First-principles data

ScRuCo2C (No. 123), ε_biax = -2% in the (001) plane by r2SCAN meta-GGA (remark: without LO-TO splitting) => highest optical phonon frequency at Γ 602 cm⁻¹
PtAu2Zn3 (P4/mmm) by HSE06 hybrid DFT (remark: without LO-TO splitting) => highest optical phonon frequency at Γ 188 cm⁻¹
IrPt5Ni3 (No. 157) by r2SCAN meta-GGA (remark: without LO-TO splitting) => highest optical phonon frequency at Γ 259 cm⁻¹
BaCu2TiTe3Se (P1) by r²SCAN+D3(BJ)-ATM (remark: without LO-TO splitting) => highest optical phonon frequency at Γ 310 cm⁻¹
zinc-blende CdTe (F-43m), at 1 GPa by PET-OMAD-S (machine-learned potential) (remark: without LO-TO splitting) => highest optical phonon frequency at Γ 150 cm⁻¹; vs expt.: CdTe (F-43m) at ambient pressure: highest zone-centre phonon = 141 cm⁻¹ (Raman scattering)
FeAuBi3 (P21/m) by DFT (PBEsol) (remark: without LO-TO splitting) => highest optical phonon frequency at Γ 246 cm⁻¹
AlNb2GaSb2 (No. 115) by r2SCAN meta-GGA (remark: without LO-TO splitting) => highest optical phonon frequency at Γ 294 cm⁻¹
Zn2ZrN2 (No. 164), keeping the Mg2ZrN2 lattice by PET-OMAD-S (machine-learned potential) (remark: without LO-TO splitting) => highest optical phonon frequency at Γ 495 cm⁻¹